Within r²SCAN+rVV10, BiCa₄Sr₁₂As₃Te₁₀ (R3m) is found to have a ΔEf of -1.79 eV/atom.
Within r²SCAN, averaged at 300 K, over all directions, MgZnO2 (Pna21) is found to have an average effective mass of holes of 3.86 mₑ.
fluorite-type CoSi₂ (Fm3̄m) (double counting: fixed, kelvin: 600, wavelength: 633) was studied in r²SCAN+DMFT at 600 K with a fixed double counting, where its Eg from paramagnetic DMFT optics equals 0.0 eV.
GeSiO4 (C2) was studied in DFT-r2SCAN, where its density ρ equals 3.40 g/cm3, its ΔE vs. competing phases equals 54 meV/atom and its E_coh equals 5.68 eV/atom.
Within DFT-r2SCAN, monoclinic Cu₃SbS₃ is found to have a total magnetic moment per atom of 0.00 μ_B/atom.
Within DFT-r2SCAN, Ga₂O₃ (Pnma) (face: (2 1 0)) is found to have an average surface energy of the equilibrium crystal shape of 0.93 J/m2, a relative area of the most exposed facet family in the Wulff construction of 49 %, a particle flatness (Wulff model) of 1.66, a particle elongation (Gibbs–Wulff construction) of 1.07, a degree of sphericity of the equilibrium crystal habit of 0.79 and an E_f of a 5 nm nanoparticle of -1.993 eV/atom.
Within DFT-r2SCAN, BaBAsO₅ (P3₁21) is found to have a cell volume per atom of 13.8 Å^3/atom. Experiment gives BaBAsO5 (P31) a volume of 13.54 Å³/atom (diffraction).
Within r²SCAN+U, the (010) surface of CuMnPO4 (Cmcm) (on: cation) is found to have a H₂O adsorption energy (ΔE_ads) at a cationic metal or metalloid center of -1.19 eV, a NH₃ adsorption energy (ΔE_ads) at a cationic metal or metalloid center of -1.21 eV and a ΔΔE_ads(H₂O − NH₃) at a metal/metalloid ion site of 0.02 eV.
Zr3In (I4/mmm) was studied in DFT-r2SCAN, where its total magnetic moment per atom equals 0.00 μ_B/atom.
AlPd₂O₆ (130) (Pbcn) was studied in DFT-r2SCAN, where its WF equals 6.98 eV.
Ag₂LaSb₂ (Cmcm) was studied in r²SCAN+rVV10, where its ΔEf equals -0.65 eV/atom.
The (0001) surface of NaZnP (P63/mmc) was studied in DFT-r2SCAN, where its ionisation energy equals 2.07 eV.
Within DFT-r2SCAN, θ-Al₂O₃ is found to have a density ρ of 3.62 g/cm3, a ΔE vs. competing phases of 21 meV/atom and an E_coh of 6.43 eV/atom. When Al2O3 (C2/m) is measured, the density is 3600 kg/m³ (θ, approximate value). When Al2O3 (phase not stated) is measured, the cohesive energy is 3081.9 kJ/mol (atomization enthalpy from thermochemical formation enthalpies).
Within r²SCAN+rVV10, BiHg₂K₁₂Te₅ (R3m) is found to have a cell volume per atom of 41.6 Å^3/atom.
Mo₂Rb₆O₉ (Fm3̄m) was studied in DFT-HSE06, where its calculated smallest direct gap equals 2.97 eV and its calculated fundamental gap including spin–orbit effects equals 2.94 eV.
Within DFT-r2SCAN, TaBC (Cmcm) is found to have a calculated E_gap of 0.00 eV.
Within DFT-r2SCAN, RhIr2 (Immm) is found to have a calculated E_gap of 0.00 eV.
Within DFT-r2SCAN, Ta₈Ir₈Sr₁₅NaO₄₈ (010) (P1) is found to have a γ_surf of 1.58 J/m2.
Within DFT-r2SCAN, Fe₃Ta (P6₃/mmc) is found to have a largest site-resolved magnetic moment of 2.30 μB, a magnetisation μ0M of 1.28 T and an abs((N_↑ − N_↓)/(N_↑ + N_↓)) at EF of 59 %.
Within DFT-r2SCAN, Y₂ON (R3̄m) is found to have a density ρ of 6.08 g/cm3, a ΔE vs. competing phases of 27 meV/atom, an E_coh of 6.56 eV/atom and a total density of states (TDOS) at EF of 0.25 per eV per atom.
Cd₇Hg₇GdLiTe₈Se₈ (P1) was studied in HSEsol, where its calculated E_gap equals 0.66 eV.
Ga₂Mo₂C (101̄0) (P6₃/mmc) was studied in DFT-r2SCAN, where its γ_surf equals 1.59 J/m2.
Sn₂AuZr₆ (P6̄2m) (pair: Au Sn) was studied in PET-MAD, in a cluster expansion on structures that the potential relaxed and DFT didn't, where its order–disorder transition temperature from an MLIP-based cluster expansion equals 2160 K, its antisite fraction at 1000 K from an MLIP-based cluster expansion equals 2.5 % and its chemical ordering energy from a cluster expansion fitted to a machine-learning potential equals 41 meV/atom.
Within DFT-r2SCAN, MoPb₁₅O₁₆ (I4mm) (remark: the magnetic order is undecided) is found to have a total magnetic moment per atom of 0.12 μ_B/atom.
A dilute Cu dopant in ordered W₀.₈Mo₀.₂ (I4/m) was studied in DFT-r2SCAN, where its solution energy of Cu equals 1.42 eV, its solution energy of Cu referenced to its chemical potential at saturation equals 1.42 eV, its volume change per Cu solute atom equals -3.1 Å3 and its solution enthalpy difference (at saturation minus from the element) equals 0.00 eV.
Within QSGW with the vertex, Zr2TeS3 (P-3m1) is found to have an Eg (QSGW with vertex corrections) of 0.83 eV and a smallest direct gap in vertex-corrected quasiparticle self-consistent GW of 0.91 eV.
Within DFT-r2SCAN, OsSi₂ (Cmce) is found to have a density ρ of 9.66 g/cm3, a ΔE vs. competing phases of -105 meV/atom and an E_coh of 6.27 eV/atom. When it is measured, the density is 9.66 g/cm³ (orthorhombic, X-ray density, X-ray diffraction).
ordered Ba₀.₅Sr₀.₅O (R3̄m) (put: K, on: Sr, density: 19, kelvin: 700, level: hse06-edges) was studied in py-sc-fermi, on r²SCAN's energies with HSE06's band edges, where its log10 valence-band hole density (cm⁻³, T = 700 K) equals 15.4 and its Fermi level relative to the VBM at 700 K equals 0.81 eV.
CrPb₂O₄ (P4₂/mbc) was studied in DFT-r2SCAN, where its largest site-resolved magnetic moment equals 1.89 μB, its magnetisation μ0M equals 0.21 T and its energy gain of the FM state over the most stable alternative spin configuration equals 25 meV per magnetic atom.
ZnSiO₄H₂ (C2) was studied in r²SCAN+D4, where its cell volume per atom equals 10.1 Å^3/atom.
A neutral Se vacancy defect in Cd₂Sr₄As₂Se₃ (P6₃/mmc) (Se-rich conditions) was studied in r²SCAN+rVV10, where its ΔEf equals 5.18 eV.
BaZn3O4 (I-42m) was studied in r²SCAN+rVV10, where its density ρ equals 6.08 g/cm3, its ΔE vs. competing phases equals 120 meV/atom and its E_coh equals 4.20 eV/atom.